crystal; space group; system; functional; remark; result; experiment
zircon (ZrSiO4); -; cadmium at the silicon position (Cd_Si), site fraction 1/6; AM05; -; "theoretical largest gap near EF 3.122 eV; theoretical occupied-unoccupied gap 0.240 eV"; undoped ZrSiO4 (I41/amd): band gap = 7.1 eV (estimate from synchrotron-excited luminescence spectra)
SrHfO3; Pnma; P substituting for O (site 1 of 2), 1 in 24; DFT-HSE06; -; "theoretical largest gap near EF 2.300 eV; theoretical occupied-unoccupied gap 1.577 eV; net magnetic moment of the simulation cell (spin only) 1 Bohr magnetons; largest local magnetic moment (spin contribution) 0.487 Bohr magnetons"; SrHfO3 (Pnma): band gap = 6.1 eV (film, spectroscopic ellipsometry)
Al2GaIn2N5; I-4m2; -; WC; -; "theoretical largest gap near EF 0.940 eV; theoretical occupied-unoccupied gap 0.940 eV"; -
CdHgZn2Se4; Pm; neutral Zn vacancy (site 2 of 2), 32-atom cell; DFT-HSE06; -; "theoretical largest gap near EF 1.366 eV; theoretical occupied-unoccupied gap 0.000 eV"; -
MoWSe4; P-6m2; gallium at the tungsten position (Ga_W), site fraction 1/4; DFT-HSE06; -; "theoretical largest gap near EF 0.524 eV; theoretical occupied-unoccupied gap 0.000 eV; largest local magnetic moment (spin contribution) 0.107 Bohr magnetons"; Mo0.5W0.5Se2 (monolayer, P63/mmc): optical gap = 1.65 eV (monolayer, 12 K, photoluminescence)
BiSAt; P2_1/m; -; HSE06+D3(BJ); -; "theoretical largest gap near EF 1.919 eV; theoretical occupied-unoccupied gap 1.919 eV"; -
InAg4Y3S8; C2/m; mercury at the silver position (Hg_Ag) (site 1 of 3), site fraction 1/8; DFT-HSE06; -; "theoretical largest gap near EF 1.846 eV; theoretical occupied-unoccupied gap 0.000 eV"; -
SnGe3Se8; C2; silicon at the germanium position (Si_Ge) (site 2 of 2), 8.33% Si substitution; TPSSh; -; "theoretical largest gap near EF 2.437 eV; theoretical occupied-unoccupied gap 2.437 eV"; -
Cd3Pb3S4Se2; Cm; indium at the cadmium position (In_Cd) (next to 4 S), site fraction 1/9; DFT-HSE06; -; "theoretical largest gap near EF 1.018 eV; theoretical occupied-unoccupied gap 0.000 eV"; -
AgRb5O2Te; P4/mmm; zinc at the silver position (Zn_Ag), site fraction 1/4; DD-PBE0; -; "theoretical largest gap near EF 2.101 eV; net magnetic moment of the simulation cell (spin only) 1 Bohr magnetons; largest local magnetic moment (spin contribution) 0.032 Bohr magnetons"; -
Ga2In2SSe3; P1; neutral selenium-site vacancy (V_Se) (site 4 of 6), 32-atom simulation cell; GW (G0W0@r2SCAN); -; "theoretical largest gap near EF 1.249 eV; theoretical occupied-unoccupied gap 1.249 eV"; -
Sn2CaSrTe4; P2/m; gallium at the tin position (Ga_Sn) (site 1 of 2), site fraction 1/8; DFT-HSE06; doubtful: the k-mesh, or the interpolation on it, may be too coarse; theoretical largest gap near EF 1.531 eV; -